Computed values

GaAl3PAs3 (Pmm2, No. 25) was studied in AM05, where its V/N equals 22.3 A^3/atom. Zr3Ti6CN2 (C2/m) was studied in r²SCAN+D3(BJ)-ATM+SOC, where its V/N equals 15.2 A^3/atom. zinc-blende gallium antimonide (F-43m, No. 216) was studied in LDA, where its V/N equals 27.6 A^3/atom. CuZn2Al (Pmm2, No. 25) was studied in HSE06, where its V/N equals 14.2 A^3/atom. Within rigid-ion Morse (force field), Mg3ZnO4 (Pm-3m, No. 221) (+2% biaxial strain in the (001) plane) is found to have a V/N of 9.7 A^3/atom. In4AlP2Sb3 (R3m, No. 160) was studied in r²SCAN+rVV10, where its V/N equals 29.7 A^3/atom. SrAuCuGe2 (I-4m2) was studied in HSE06, where its V/N equals 20.1 A^3/atom. Within r2SCAN, 15R-zinc sulfide (R3m, No. 160) is found to have a V/N of 19.6 A^3/atom. When ZnS (R3m) is measured, the volume is 19.85 Å³/atom (15-layer polytype, diffraction). Y3Ga2InN6 (C2/m, No. 12) was studied in PET-MAD-S 1.6 (machine-learned potential), where its V/N equals 12.8 A^3/atom. MgBeSi2As4 (I-4, No. 82) was studied in PET-OMAD-S (machine-learned potential), where its V/N equals 21.1 A^3/atom. LaInO (P4/nmm) was studied in PBEsol, where its V/N equals 23.0 A^3/atom. SrAuP (Cmcm, No. 63) was studied in MS-B86bl, where its V/N equals 23.5 A^3/atom. SrNiGe3 (Fmm2, No. 42) was studied in r2SCAN, where its V/N equals 19.0 A^3/atom. Within PBEsol, Cs3RbAs4H4 (P1, No. 1) (at 3 GPa) is found to have a V/N of 22.4 A^3/atom. cadmium oxide (CdO) (Fm-3m, No. 225) (-1.2% biaxial strain in the (001) plane) was studied in PET-OMat-S (machine-learned potential), where its V/N equals 13.5 A^3/atom. In experiments on unstrained CdO (Fm-3m), the volume is 12.95 Å³/atom (diffraction). NiCu (Pm-3m, No. 221) was studied in PBEsol, where its V/N equals 10.9 A^3/atom. ringwoodite (magnesium orthosilicate) was studied in PET-OMAD-S (machine-learned potential), where its V/N equals 9.4 A^3/atom. In experiments on Mg2SiO4 (Fd-3m), the volume is 9.36 Å³/atom (diffraction). In2Te (R-3m, No. 166) (at 8 GPa) was studied in PBEsol, where its V/N equals 25.2 A^3/atom. TaW3Mo2 (Cmm2, No. 35) was studied in SOGGA, where its V/N equals 15.8 A^3/atom. Within r2SCAN, InGa2AlP4 (P-4m2, No. 115) is found to have a V/N of 21.6 A^3/atom. CaZnGa3 (I-4m2, No. 119) was studied in WC, where its V/N equals 18.9 A^3/atom. Within SOGGA, Sn3SSe2 (C2/m, No. 12) is found to have a V/N of 25.0 A^3/atom. Within HSE06, WSTe (F-43m, No. 216) is found to have a V/N of 22.3 A^3/atom. Ba2LaLuPd4P4 (C2/m) was studied in HISS, where its V/N equals 21.8 A^3/atom.